Simulation summary

Compound; Space group; System; Functional; Remark; Result; expt.
Mg2ZrTiO6; Fm-3m; -; PBE; -; formation energy from the elements -2.50 eV/atom; -
Sc2V2GeSi; P4mm; -; PBE; -; calculated band gap 0.00 eV; -
Zn4Te2SSe; P1; -; Stillinger-Weber (force field); -; incompressibility 82 GPa; -
AlBNAs; P-6m2; -; PBE+D3; -; "C33 26.54 GPa; C44 8.02 GPa; ν_VRH 0.249"; -
Hf3Co4Ni2Si6; Fmmm; -; PW91; doubtful: it includes the strain energy of another functional's geometry; formation energy from the elements -0.72 eV/atom; -
AuGaAl; F-43m; -; PBEsol; without LO-TO splitting; maximum zone-center phonon frequency (no LO-TO splitting) 235 1/cm; -
Ru4Ge3C; R3; uniaxial strain ε = +1% along [0001]; revTPSS; doubtful: the gap is so narrow that the bands may be crossed or inverted; calculated minimum direct energy gap 0.142 eV; -
HfTi2Ni2Si3; Pm; -; vdW-DF; -; atomic volume 15.4 Å3/atom; -
CoNiGe4; R-3m; -; LDA; -; atomic volume 14.4 Å3/atom; -
MnCo7; Cmm2; uniaxial strain ε = +3% along [100]; PBE+D2; -; "D(E) averaged from about 0.2 eV below to about 0.2 eV above E_F 1.187 states/eV per atom; near-E_F spin polarization -43.34 %; highest spin moment of any atom 2.625 μB"; -
WMo2; P-3m1; uniaxial strain ε = +1.5% along [0001]; PBE; -; atomic volume 16.0 Å3/atom; -
Cd5Hg3Te8; Cm; -; PBE+D3; -; formation energy from the elements -0.27 eV/atom; -
Na2F3; R-3c; -; r²SCAN; -; formation energy from the elements -2.16 eV/atom; -
CrAl2N3; Pmmn; -; PBEsol; not the ground state; "crystallographic density D_x 4.888 g/cc; mean nearest-neighbor separation 2.014 angstrom; unit cell dimension a 2.863 angstrom; lattice parameter b 4.060 angstrom; lattice parameter c 8.651 angstrom; mean bond length between the Cr site and its 6 nearest neighbours 2.055 angstrom"; -
YNbO4 (yttrium niobate); P-4m2; -; r²SCAN; -; m_h* (harmonic average over directions) 1.413 m_0; -
PdO2 (palladium dioxide); P42/mnm; at 2 GPa; r²SCAN; -; calculated band gap 0.00 eV; -
Ti3CuAl2; P2/m; (001) plane strained biaxially by +2%, remaining dimensions unchanged; EAM (force field); -; "total energy per atom referenced to zero strain 8.311 meV per atom; mean in-plane normal stress in the tension-positive convention 3.599 GPa"; -
altaite (lead telluride); -; -; PET-OMAD-S (machine-learned potential); -; atomic volume 33.4 Å3/atom; volume = 33.36 Å³/atom (120 K, diffraction)
WS2; -; sheet; PBE; -; in-plane ⟨Y_2D⟩ 137.3 N/m; -
Sr2BiTaO6; Amm2; +1% biaxial strain in the (010) plane; PBEsol; -; "unit cell dimension a 8.255 angstrom; lattice parameter b 6.113 angstrom; lattice parameter c 6.587 angstrom; crystallographic density D_x 6.605 g/cc; mean nearest-neighbor separation 2.083 angstrom; minimum first-shell coordination distance d_min of Bi 2.195 angstrom"; -
Sc2InAl3Mg3O12; Cm; +1.5% biaxial strain in the (001) plane; PET-OMat-S (machine-learned potential); -; atomic volume 11.4 Å3/atom; -
alpha-tantalum hemicarbide; -; (0001) plane strained biaxially by +2%, remaining dimensions unchanged; PBEsol; -; "D(E) averaged from about 0.2 eV below to about 0.2 eV above E_F 0.249 states/eV per atom; average Fermi velocity 4.245 10⁵ m/s; total energy per atom referenced to zero strain 20.65 meV per atom; mean in-plane normal stress in the tension-positive convention 12.08 GPa"; -
TbCr6Ge6; P6/mmm; -; PBE; -; atomic volume 14.5 Å3/atom; -
vacancy-ordered double perovskite rubidium hexabromostannate; -; -; r²SCAN; -; "crystallographic density D_x 4.109 g/cc; mean nearest-neighbor separation 2.884 angstrom; unit cell dimension a 10.75 angstrom; mean bond length between the Rb site and its 12 nearest neighbours 3.802 angstrom"; a = 10.6 Å (J1_1 (K2PtCl6 type), diffraction)
ZrSSe; P3m1; -; rev-vdW-DF2; -; atomic volume 24.0 Å3/atom; -
BiSbS3; R3m; -; PBE+D3(BJ); -; "Hill-averaged shear modulus G_H 24.74 GPa; E_VRH 61.02 GPa; C11 97.87 GPa; C12 27.64 GPa; C13 21.18 GPa"; -
HfSiGe2O8; P-1; -; MACE-MPA-0 (machine-learned potential); without LO-TO splitting; maximum zone-center phonon frequency (no LO-TO splitting) 819 1/cm; -
WSe2 (tungsten diselenide); -; free-standing 2D crystal; GFN1-xTB (tight binding); -; "m_h* (harmonic average over directions) 0.809 m_0; in-plane ⟨Y_2D⟩ 106.7 N/m"; -
Mo2GeSi3; Amm2; -; SevenNet-0 (machine-learned potential); -; atomic volume 14.1 Å3/atom; -
CdTiO2S; P4/mmm; -; optB86b-vdW; -; D(E) averaged from about 0.2 eV below to about 0.2 eV above E_F 0.140 states/eV per atom; -
Te (tellurium); Pm-3m; -; r²SCAN; -; "crystallographic density D_x 6.542 g/cc; mean nearest-neighbor separation 3.188 angstrom; unit cell dimension a 3.188 angstrom; shortest Te–X distance (X any atom) 3.188 angstrom"; Te (metallic, P3121): density = 6.25 g/cm³ (293 K)
MnVSi2; P21; uniaxial strain ε = -2.4% along [010]; PBEsol; -; "unit cell dimension a 4.605 angstrom; lattice parameter b 4.478 angstrom; lattice parameter c 4.610 angstrom; crystallographic density D_x 5.663 g/cc; mean nearest-neighbor separation 2.305 angstrom; minimum first-shell coordination distance d_min of Si 2.235 angstrom"; -